According to r²SCAN, ZnPtRuZr in Pmmm, No. 47 has a D(E) averaged from about 0.2 eV below to about 0.2 eV above E<sub>F</sub> of 0.171 states/eV per atom, a Fermi velocity averaged over the Fermi surface of 5.778 10⁵ m/s, a Drude ħω_p (rms average over x, y and z) of 3.429 eV and a ρ<sub>0λ</sub> averaged over transport directions of 29.14 10⁻¹⁶ Ω m².
At the HSE level, Ga<sub>2</sub>ZnBaSi in I-4m2, No. 119 shows a D(E) averaged from about 0.2 eV below to about 0.2 eV above E<sub>F</sub> of 0.234 states/eV per atom.
According to GGA-PBEsol, CdTlF6 in R-3 has a D(E) averaged from about 0.2 eV below to about 0.2 eV above E<sub>F</sub> of 0.521 states/eV per atom.
At the WC level, Ir<sub>6</sub>CoFe<sub>2</sub> in P-31m, No. 162 (+3% isotropic strain within the (0001) plane) shows a D(E) averaged from about 0.2 eV below to about 0.2 eV above E<sub>F</sub> of 1.051 states/eV per atom, a spin polarization near the Fermi level of -10.50 % and a maximum local spin moment of 2.591 Bohr magnetons.
At the r²SCAN level, cubic ReO3 in Pm-3m (+1.5% uniaxial strain along [111], other dimensions held) shows a D(E) averaged from about 0.2 eV below to about 0.2 eV above E<sub>F</sub> of 0.220 states/eV per atom, a Fermi velocity averaged over the Fermi surface of 8.725 10⁵ m/s, a Drude ħω_p (rms average over x, y and z) of 5.782 eV, a Drude ħω_p (ab-plane component) of 5.753 eV, a c-axis Drude plasma frequency of 5.838 eV and a ρ<sub>0λ</sub> averaged over transport directions of 13.14 10⁻¹⁶ Ω m². As measured, unstrained ReO3 (Pm-3m) has a plasma energy of 5.5 eV.
At the LDA level, CuAuCa<sub>4</sub> in I422, No. 97 (-1% isotropic strain within the (001) plane) shows a D(E) averaged from about 0.2 eV below to about 0.2 eV above E<sub>F</sub> of 0.747 states/eV per atom.
According to GGA-PBEsol, Ti3Co2In3 in P-62m (on the lattice of Zr3Co2In3) has a D(E) averaged from about 0.2 eV below to about 0.2 eV above E<sub>F</sub> of 0.704 states/eV per atom.
At the r2SCAN+rVV10 level, Nb3Au2 in I4/mmm (-1.2% biaxial strain in the (001) plane) shows a D(E) averaged from about 0.2 eV below to about 0.2 eV above E<sub>F</sub> of 0.660 states/eV per atom.
At the SOGGA11 level, Al<sub>4</sub>Pt<sub>2</sub>RhCu in P4mm, No. 99 shows a D(E) averaged from about 0.2 eV below to about 0.2 eV above E<sub>F</sub> of 0.346 states/eV per atom.
At the WC level, NbCaP in P4/nmm, No. 129 shows a D(E) averaged from about 0.2 eV below to about 0.2 eV above E<sub>F</sub> of 0.813 states/eV per atom.
At the r2SCAN+D3(BJ)-ATM+SOC level, CaAuAs in P-6m2 (+4.5% uniaxial strain along [1-100]) shows a D(E) averaged from about 0.2 eV below to about 0.2 eV above E<sub>F</sub> of 0.229 states/eV per atom, a Fermi velocity averaged over the Fermi surface of 4.414 10⁵ m/s, an elastic strain energy of 12.55 meV per atom and a σ<sub>uniaxial</sub> (tensile > 0) of 3.927 GPa.
According to AM05, MoVN in P4/nmm, No. 129 has a D(E) averaged from about 0.2 eV below to about 0.2 eV above E<sub>F</sub> of 0.588 states/eV per atom.
At the HSEsol level, AlMg in Pm-3m, No. 221 shows a D(E) averaged from about 0.2 eV below to about 0.2 eV above E<sub>F</sub> of 0.316 states/eV per atom and a Fermi velocity averaged over the Fermi surface of 14.71 10⁵ m/s.
According to HSE, V in Fddd, No. 70 has a D(E) averaged from about 0.2 eV below to about 0.2 eV above E<sub>F</sub> of 0.879 states/eV per atom and a Fermi velocity averaged over the Fermi surface of 5.064 10⁵ m/s.
According to mBEEF, TiW2N3 in Cm has a D(E) averaged from about 0.2 eV below to about 0.2 eV above E<sub>F</sub> of 0.312 states/eV per atom.
According to TM, AuPdSc<sub>2</sub> in Fm-3m, No. 225 has a D(E) averaged from about 0.2 eV below to about 0.2 eV above E<sub>F</sub> of 0.759 states/eV per atom and a Fermi velocity averaged over the Fermi surface of 5.358 10⁵ m/s.
According to r2SCAN+rVV10, CdZnHfSc in P4mm, No. 99 (constrained to the ScHfZnIn lattice) has a D(E) averaged from about 0.2 eV below to about 0.2 eV above E<sub>F</sub> of 0.657 states/eV per atom and a Fermi velocity averaged over the Fermi surface of 3.662 10⁵ m/s.
According to GGA-PBEsol, Sn<sub>2</sub>Rh in Fm-3m, No. 225 has a D(E) averaged from about 0.2 eV below to about 0.2 eV above E<sub>F</sub> of 0.386 states/eV per atom and a Fermi velocity averaged over the Fermi surface of 8.418 10⁵ m/s.
According to r2SCAN+D3(BJ)-ATM, Cu₂ZnSnSeSTe₂ in Cm, #8 has a D(E) averaged from about 0.2 eV below to about 0.2 eV above E<sub>F</sub> of 0.070 states/eV per atom.
According to r²SCAN, Ga<sub>4</sub>AsBi<sub>3</sub> in R3m, No. 160 has a D(E) averaged from about 0.2 eV below to about 0.2 eV above E<sub>F</sub> of 0.076 states/eV per atom.
According to HISS, AlNi<sub>4</sub>CuP in P4/mmm, No. 123 has a D(E) averaged from about 0.2 eV below to about 0.2 eV above E<sub>F</sub> of 0.323 states/eV per atom.
According to r2SCAN-L, CuAg<sub>2</sub> in P6<sub>3</sub>/mmc, No. 194 (constrained to the Pt<sub>2</sub>Cu lattice) has a D(E) averaged from about 0.2 eV below to about 0.2 eV above E<sub>F</sub> of 0.264 states/eV per atom.
At the HSE level, ordered SrAl<sub>0.5</sub>In<sub>1.5</sub> in Cm, No. 8 shows a D(E) averaged from about 0.2 eV below to about 0.2 eV above E<sub>F</sub> of 0.247 states/eV per atom.
According to optB86b-vdW, Pb2NbO4 in I4/mmm has a D(E) averaged from about 0.2 eV below to about 0.2 eV above E<sub>F</sub> of 0.467 states/eV per atom.
At the revTPSS level, CdO in Pm-3m shows a D(E) averaged from about 0.2 eV below to about 0.2 eV above E<sub>F</sub> of 0.313 states/eV per atom, a Fermi velocity averaged over the Fermi surface of 1.532 10⁵ m/s and a total energy per atom referenced to the zinc-blende (B3) structure of 193.3 meV per atom.
At the r2SCAN-L level, ScIrCoAl in F-43m shows a D(E) averaged from about 0.2 eV below to about 0.2 eV above E<sub>F</sub> of 0.189 states/eV per atom and a Fermi velocity averaged over the Fermi surface of 3.182 10⁵ m/s.
At the vdW-DF3-opt1 level, InTi<sub>3</sub> in Pm-3m, No. 221 shows a D(E) averaged from about 0.2 eV below to about 0.2 eV above E<sub>F</sub> of 1.043 states/eV per atom.
At the LDA level, AuCo in P4/nmm, No. 129 shows a D(E) averaged from about 0.2 eV below to about 0.2 eV above E<sub>F</sub> of 0.828 states/eV per atom, a Fermi velocity averaged over the Fermi surface of 3.283 10⁵ m/s, a spin polarization near the Fermi level of -58.52 % and a maximum local spin moment of 1.629 Bohr magnetons.
According to LDA (VWN), Zr4AlN3 in Pm-3m has a D(E) averaged from about 0.2 eV below to about 0.2 eV above E<sub>F</sub> of 0.363 states/eV per atom.
At the SOGGA11 level, Pt<sub>5</sub>Fe in Cmmm, No. 65 shows a D(E) averaged from about 0.2 eV below to about 0.2 eV above E<sub>F</sub> of 1.047 states/eV per atom, a spin polarization near the Fermi level of -19.62 % and a maximum local spin moment of 3.253 Bohr magnetons.
According to LDA, Zn<sub>4</sub>CoMn in P4/mmm, No. 123 ([100] axis strained by -3%, remaining dimensions unchanged) has a D(E) averaged from about 0.2 eV below to about 0.2 eV above E<sub>F</sub> of 0.583 states/eV per atom and a maximum local spin moment of 2.467 Bohr magnetons.
At the GGA-PBEsol level, BaPd2Al3 in P6/mmm (on the lattice of BaCu2Al3) shows a D(E) averaged from about 0.2 eV below to about 0.2 eV above E<sub>F</sub> of 0.677 states/eV per atom, a Drude ħω_p (rms average over x, y and z) of 5.465 eV, a Drude ħω_p (ab-plane component) of 4.937 eV, a c-axis Drude plasma frequency of 6.392 eV, a ρ<sub>0λ</sub> averaged over transport directions of 10.38 10⁻¹⁶ Ω m² and an ab-plane ρ × λ of 11.58 10⁻¹⁶ Ω m².